First-principles data

Formula; Space group; observed; Theory; Bulk modulus [GPa]
RuCoNiAl; F4̄3m, #216; -; DFT-PBEsol; 217
IrCo4; C2/m; -; PET-OMat-S (machine-learned potential); 170
ordered Cd₀.₈Hg₀.₂Se; Imm2, #44; -; Stillinger-Weber (force field); 53
GaAlNP; P3m1, #156; -; PET-OMat-S (machine-learned potential); 110
PbGe2Si9C12; P3m1; -; GFN1-xTB (tight binding); 191
In3AlGa2N6; Cm; -; DFT-PBEsol; 157
Pb₄SnSe₃Te₂; R3m, #160; -; MACE-MPA-0 (machine-learned potential); 41
Hf₂GeSiO₈; C2/m, #12; -; MACE-MPA-0 (machine-learned potential); 213
LiLaSb₂; P4/nmm, #129; -; SevenNet-0 (machine-learned potential); 50
ordered Ta₀.₅Nb₀.₅P; Pc, #7; -; PET-OMat-S (machine-learned potential); 197
SnGeSi4O12; C2; -; rigid-ion Morse (force field); 30
AuCuSnBi; P3m1; -; PET-OMAD-S (machine-learned potential); 80
zinc-blende InP; F-43m; bulk modulus = 71 GPa (from measured elastic constants); DFT-PBE; 60
PdPtGe; Pm, #6; -; MACE-MPA-0 (machine-learned potential); 174
MgCu3; R-3m; -; EAM (force field); 91
GaAl2As3; Imm2; -; GFN1-xTB (tight binding); 63